First-principles data

Crystal, Space group, expt., Theory, Result
ordered Mg0.5Cd0.5Te, #26, -, r²SCAN+rVV10, calculated minimum vertical gap between the valence and conduction bands 2.07 eV; calculated band-gap energy (incl. SOC) 1.82 eV
CuBS2, I-42d, "band gap = 3.61 eV (powder, UV-Vis diffuse reflectance)", r2SCAN, calculated minimum vertical gap between the valence and conduction bands 1.95 eV